Crystal	Symmetry	Case	observed	Method	Remark	Result
AsGa₆P₂Sb₃	#156	-	-	DFT (PBEsol)	-	modulus of rigidity (Hill average) 36.59 GPa; Young's modulus (Voigt–Reuss–Hill average) 91.54 GPa; second-order elastic constant C11 113.9 GPa; second-order elastic constant C12 38.53 GPa; second-order elastic constant C13 27.15 GPa; second-order elastic constant C33 138.6 GPa
alpha-KrF2	I4/mmm	at 2 GPa	-	HSE06+D3	-	theoretical band gap 5.2 eV
F₄O₂TeTl₂	#87	-	-	HLE16	-	average electronic part of the relative permittivity 2.537; long-wavelength refractive index n∞ averaged over polarisation directions 1.593
CrHf₂MoN₂	#38	-	-	HSE06 hybrid DFT	-	theoretical band gap 0.0 eV
Ag₃HfNaS₄	#44	-	-	r2SCAN meta-GGA	-	enthalpy of formation -0.9 eV/atom
LiPtSn	F-43m	-	-	HSE06 hybrid DFT	-	softest optical mode frequency at q = 0 (negative if unstable) 154.0 1/cm
laitakarite (Bi₄Se₃)	#166	+2.4% uniaxial strain parallel to [0001]	unstrained Bi4Se3 (R-3m): volume = 30.08 Å³/atom (diffraction)	GFN1-xTB (tight binding)	-	mean atomic volume 28 A^3/atom
BGa₄NP₄	#160	-	-	MACE-MPA-0 (machine-learned potential)	-	mean atomic volume 17 A^3/atom
Mn₄N	#221	biaxial ε∥ = +3%, (110) plane	unstrained Mn4N (Pm-3m): volume = 11.57 Å³/atom (diffraction)	DFT (PBEsol)	doubtful	mean atomic volume 10 A^3/atom
AlAsInP	#156	-	-	SevenNet-l3i5 (machine-learned potential)	-	mean atomic volume 25 A^3/atom
Au₂CuNi₃Sn₂	#6	-1.2% uniaxial strain parallel to [100]	-	HSE06 hybrid DFT	-	theoretical band gap 0.0 eV
L10 FeNi	P4/mmm	+2.4% uniaxial strain along [001], other dimensions held	-	PET-OMat-S (machine-learned potential)	-	E(ε) − E(0) 5.511 meV atom⁻¹; σ (uniaxial, tension positive) 6.463 GPa
paramelaconite (Cu₄O₃)	-	biaxial ε∥ = -2.4%, (110) plane	Cu4O3 (I41/amd): ordered moment = 0.46 μB (for Cu, on Cu²⁺, the only magnetic site, by neutron diffraction, on a natural single crystal)	HISS	-	highest spin moment of any atom 0.752 μB
HgNi₇	#225	-	-	r2SCAN meta-GGA	doubtful	bulk modulus K 190 GPa
HfFeIr2Co2Ga2	P-4m2	-	-	PET-OMat-S (machine-learned potential)	doubtful: it relaxed to a cell whose proportions differ from the given one's by over 8%	bulk modulus K 198 GPa
AuMn₅Pt₄	#123	in the ferromagnetic phase	-	BLYP	-	magnetization M 2.2 Bohr magnetons per atom